DFT results

| compound | symmetry | experimental value | functional | shear modulus of elasticity [GPa] | Young's modulus E [GPa] |
|---|---|---|---|---|---|
| monoclinic Al₈O₇Cl₈ | P2₁/m, monoclinic | - | r2SCAN+rVV10 | 35 | 85 |
| WNi5Cu3 | Pmmn | - | r2SCAN meta-GGA | 87 | 231 |
| HfFe2Si2 | I4/mmm | - | r2SCAN meta-GGA | 78 | 203 |
| trigonal RaAg₂GeS₄ | P3₁21, trigonal | - | r2SCAN+rVV10 | 20 | 52 |
| orthorhombic TiTa₂N₅ | Cmcm, orthorhombic | - | r2SCAN meta-GGA | 72 | 196 |
| orthorhombic TiW₃ | Cmcm, orthorhombic | - | r2SCAN meta-GGA | 77 | 210 |
| tetragonal RbAl₆O₂N₅ | P4̄m2, tetragonal | - | r2SCAN+rVV10 | 84 | 214 |
| tetragonal Rb₃Ca₂F₇ | I4/mmm, tetragonal | - | r2SCAN+rVV10 | 23 | 60 |
| Nb₂AlC MAX phase | - | shear modulus = 117 GPa (polycrystal, ultrasonic speeds of sound), Young's modulus = 294 GPa (polycrystal) | r2SCAN meta-GGA | 120 | 296 |
| rhombohedral ScTiCN | R3m, rhombohedral | - | r2SCAN meta-GGA | 173 | 415 |
| cubic Mg₃Al | Pm3̄m, cubic | - | r2SCAN meta-GGA | 28 | 70 |
| triclinic Na₈Au₂Te₅Cl₃₀ | P1̄, triclinic | - | r2SCAN+rVV10 | 6 | 16 |